| Formula | Symmetry | Case | Functional | Remark | Result | observed |
|---|---|---|---|---|---|---|
| sinoite (disilicon dinitride oxide) | - | (010) surface plane, film 8.3 angstroms in thickness | vdW-DF-cx | - | ionization potential 6.6 eV | - |
| Ba2TiPbO6 | P4mm | neutral fluorine interstitial, 30-atom cell, μ_i = μ_i(pure element) | GGA-PBEsol | doubtful: it includes the strain energy of another functional's geometry | ΔE_f -0.8 eV | - |
| δ-tungsten mononitride | - | neutral vacant nitrogen site, simulation box of 36 atoms | WC | - | electronic DOS in a window of about ±0.4 eV centered on the Fermi energy 0.472 states/eV per atom | - |
| FePd | R-3m | (11-20) surface, 9.5 Å film | GGA-PBE | - | vacuum work function 4.3 eV | - |
| GaIn2H9 | P-3m1 | - | GGA-PBE | - | E_form 0.3 eV atom⁻¹ | - |
| hcp metallic lead | P6_3/mmc | - | GGA-PBE | - | mean atomic volume 32 Å^3/atom | volume = 29.31 Å³/atom (diffraction) |
| RuRh | R-3m | neutral vacant ruthenium site, Ru-rich environment, 32 atoms per supercell | SevenNet-0 (machine-learned potential) | - | ΔE_f 1.5 eV | - |
| Hf3Ti2N5 | Immm | nitrogen-site carbon (site 3 of 3), with 10% carbon | GGA-PBE | - | a 3.154 angstrom; unit-cell edge length b 4.459 angstrom; length of lattice vector c 15.73 angstrom; average nearest-neighbor distance at the 6-coordinate dopant site 2.174 angstrom; change in average atomic volume 0.734 % | - |
| PdNiSi2 | P2_1/m | silicon-site gallium (8-fold site), with 6.25% gallium | GGA-PBE | - | electronic DOS in a window of about ±0.4 eV centered on the Fermi energy 0.305 states/eV per atom | - |
| 3R-MoSSe | R3m | - | r²SCAN | - | calculated E_gap 0.8 eV | MoSSe (P3m1): band gap = 1.96 eV (film, 1 layer, 13 K, scanning tunnelling spectroscopy) |
| Mg3STe2 | P3m1 | (11-20) surface plane, film 4.4 angstroms in thickness | GGA-PBEsol | - | ionization potential 5.8 eV | - |
| GeSiO4 | Pc | - | HSE06@PBE | - | calculated widest DOS gap near the Fermi level E_F 6.633 eV; calculated HOMO-LUMO gap 6.633 eV | - |
| TiTaMo4 | Amm2 | Nb substituting for Ti, 1 in 6 | GGA-PBE | - | electronic DOS in a window of about ±0.4 eV centered on the Fermi energy 0.684 states/eV per atom | - |
| Ga3Al3As3SbP2 | P31m | - | GGA-PBEsol | - | E_form -0.3 eV atom⁻¹ | - |
| LaOBiS2 | P4/nmm | sheet, 2 layers | LDA | - | ionization potential 5.4 eV | - |
| W4Se5Te3 | P3m1 | tungsten-site antimony (site 2 of 4), 1 of 12 replaced | PBE+D3(BJ) | - | calculated HOMO-LUMO gap 0.000 eV | - |
| zinc-blende gallium(III) phosphide | - | (110) surface plane, film 9.7 angstroms in thickness | GGA-PBEsol | doubtful: it includes the strain energy of another functional's geometry | surface energy 0.9 J/m2 | surface energy = 0.94 J/m² ((110) face, fracture energy, fracture experiments) |
| hexagonal La2O3 | P-3m1 | Cl substituting for O (4-fold site), 1 in 18 | GGA-PBE | - | ΔE_sub 4.6 eV | - |
| monoclinic rubidium tantalate | - | - | r²SCAN | doubtful: it includes the strain energy of another functional's geometry | E_form -2.9 eV atom⁻¹ | - |
| wurtzite InN | P63mc | C substituting for N, under -1.5% of biaxial strain in the (0001) plane, 1 in 18 | LDA | doubtful: it includes the strain energy of another functional's geometry | ΔE_sub 3.8 eV | - |
| β-MoNi4 | - | - | GGA-PBEsol | - | a 5.650 angstrom; length of lattice vector c 3.511 angstrom; mass per unit volume 9.800 g/cm³; average nearest-neighbour interatomic distance 2.500 angstrom; minimum interatomic distance 2.498 angstrom | a = 5.72, c = 3.56 Å (D1a) |
| ThCr2Si2-type LaPd2As2 | - | - | r²SCAN | - | electronic DOS in a window of about ±0.2 eV centered on the Fermi energy 0.309 states/eV per atom | - |
| Na3P | Immm | - | GGA-PBEsol | - | bulk elastic modulus 29 GPa | Na3P (hexagonal Na3As-type, P63/mmc): bulk modulus = 26.5 GPa (powder, 300 K, XRD pressure-volume data) |
| Zn4Te2SeS | P-42m | - | GGA-PBE | - | bulk elastic modulus 52 GPa | - |